DFT results

Experiment gives YbZnSn (P63mc) a band gap of 0 eV (metallic, no gap).
Task: estimate the DFT (r2SCAN) result for hexagonal YbZnSn (space group P6_3mc).
Answer: calculated band gap 0.0 eV

Task: estimate the hybrid DFT (HSE06) result for trigonal KGaSbH (space group P3m1).
Answer: calculated least direct gap 1.52 eV

Task: estimate the DFT (r2SCAN) result for Na2Cu2ZrS4 (space group C2/m).
Answer: density 3.91 g/cm³ and cohesive energy 4.27 eV/atom

In the lab, NbGe2 (CrSi2 type, P6222) shows a density of 8.2 g/cm³ (x-ray density).
Task: estimate the DFT (r2SCAN) result for orthorhombic NbGe2 (niobium digermanide) (space group Fddd).
Answer: density 8.08 g/cm³, cohesive energy 5.02 eV/atom and states at Fermi level 0.337 per eV per atom

Q: What does DD-RSH-CAM with spin-orbit coupling give for orthorhombic Cs2TeSe2 (space group Cmc2_1)?
A: The calculated excess of the least direct gap over the band gap by DD-RSH-CAM is 0.03 eV.

Task: estimate the a calculation of effective masses (r2SCAN on HSE06's structure, without spin-orbit coupling) result for CdSc2S4 (space group Fd-3m).
Answer: hole mass in the lightest direction 0.89 mₑ, hole mass in the heaviest direction 0.89 mₑ, holes' distance to the next band at their edge 0.00 eV, electrons' least distance to the next band, among the states near their edge 0.63 eV, holes' least distance to the next band, among the states near their edge 0.00 eV and mean mass of the heavier carrier in r2SCAN 0.89 mₑ

Q: What does Boltzmann equation in PET-OMat, on a structure that the potential relaxed and DFT didn't give for monoclinic NiOsSb4 (space group P2/m) (temperature: 300)?
A: The share of the lattice thermal conductivity that is tunnelling between modes at 300 K by the Boltzmann equation in a learned potential is 1 %, the share of the heat-carrying phonons' scattering that is by four-phonon collisions at 300 K by the Boltzmann equation in a learned potential is 5 % and the free path beyond which half of the heat is carried at 300 K by the Boltzmann equation in a learned potential is 48.8 nm.

Task: estimate the r2SCAN+rVV10 result for tetragonal LiNbO2F2 (space group I-4m2).
Answer: magnetic moment 0.0 μB per atom

Task: estimate the DFT-PBEsol result for hexagonal MgTi4InC2 (space group P-6m2).
Answer: resistivity at 300 K of a square wire 8 nm wide 19.7 μΩ cm

Task: estimate the DFT (r2SCAN) result for CsHgSbSe3 (space group Cmc21).
Answer: electronic permittivity 7.78

Q: What does DFT (r2SCAN) give for triclinic K8Cr4UO18(NO3)2 (space group P-1) (remark: without LO-TO splitting)?
A: The highest zone-center phonon is 1407 cm⁻¹.

Experimentally, Na2Au (I4/mcm) has a volume of 25.31 Å³/atom (diffraction).
Q: What does r2SCAN+rVV10 give for tetragonal Na2Au (space group I4/mmm)?
A: The volume is 23 Å³ per atom.

Q: What does anisotropic Eliashberg theory in PBEsol give for YTe2 (space group P4/nmm)?
A: The superconducting temperature by anisotropic Eliashberg theory is 1.0 K.

Q: What does hybrid DFT (HSE06) give for tetragonal Rb2HfBr6 (space group I4/m)?
A: The calculated least direct gap is 4.28 eV.

Task: estimate the DFT (r2SCAN) result for monoclinic ordered Hf0.5Zr0.5Se0.5S2.5 (space group Pm).
Answer: electron effective mass 0.26 electron masses

Q: What does an independent-particle absorption spectrum (r2SCAN+rVV10, shifted to HSE06's gap) give for tetragonal AgTiI5 (space group I-4)?
A: The electronic permittivity by independent particles is 6.23, the spread of the onset of absorption between polarisations is 0.04 eV and the calculated height of the onset of absorption above the band gap is 0.32 eV.

Q: What does DFT (r2SCAN) give for tetragonal BaLa2BeO5 (space group I4/mcm)?
A: The density is 6.63 g/cm³, the energy above competing phases is 45 meV/atom and the cohesive energy is 6.43 eV/atom.

Task: estimate the r2SCAN+rVV10 result for hexagonal KH (potassium hydride) (space group P6_3/mmc).
Answer: calculated band gap 3.9 eV

Task: estimate the DFT-PBEsol result for B2 TiRu (space group Pm-3m).
Answer: phonon-limited resistivity at 300 K 5 μΩ cm

Q: What does DFT (r2SCAN) give for cubic LuAg2In (space group Fm-3m)?
A: The resistivity at 300 K of a square wire 8 nm wide in r2SCAN is 32.5 μΩ cm.

Task: estimate the DFT (r2SCAN) result for RhPdZn2 (space group Fm-3m).
Answer: formation energy -0.6 eV per atom

Task: estimate the DFT (r2SCAN) result for orthorhombic Sr2Ir5B4 (space group Fmmm).
Answer: formation energy -0.7 eV per atom

Task: estimate the DFT (r2SCAN) result for Ba16Re6O37 (space group C2/m).
Answer: electron effective mass 1.33 electron masses

Q: What does DFT-PBEsol give for cubic RaAc3 (space group Pm-3m)?
A: The formation energy is 0.1 eV per atom.

Task: estimate the DFT (r2SCAN) result for LiNiIn2 (space group Fm-3m).
Answer: mean absorption of a small sphere in water from 700 to 1350 nm 8.0 μm² per μm³ and mean absorption of a small sphere in water from 400 to 700 nm 13.9 μm² per μm³

Experimentally, GeS (Pnma) has a hole mass of 1.59 m_e (orthorhombic layered, along b, 77 K, ARPES).
Q: What does r2SCAN+rVV10 give for orthorhombic GeS (space group Pnma)?
A: The density-of-states mass of the electrons is 0.77 mₑ, the electron mass in the lightest direction is 0.15 mₑ, the electron mass in the heaviest direction is 0.95 mₑ, the electrons' distance to the next band at their edge is 1.24 eV, the density-of-states mass of the holes is 1.23 mₑ and the hole mass in the lightest direction is 0.63 mₑ.

Q: What does DFT (r2SCAN) give for cubic Zr3Te (space group Pm-3m)?
A: The magnetic moment is 0.0 μB per atom.

Experiment gives BeO (P63mc) a volume of 6.90 Å³/atom (diffraction).
Q: What does hybrid DFT (HSE06) give for zinc blende beryllium oxide?
A: The volume is 7 Å³ per atom.

Task: estimate the r2SCAN+rVV10 result for monoclinic Cs2KSc3Zr2S10 (space group Cm).
Answer: static dielectric constant 16

Experiment gives Na2SO4 (Fddd) a static permittivity of 7.9 (298 K).
Q: What does DFT (r2SCAN) give for sodium sulfate-V?
A: The static dielectric constant is 5.

Task: estimate the r2SCAN+rVV10 result for rhombohedral CsTlTe (space group R3m).
Answer: calculated band gap 1.8 eV

Q: What does DFT (r2SCAN) give for orthorhombic Dy2OS2 (space group Pnma)?
A: The shear modulus is 40 GPa and the Young's modulus is 104 GPa.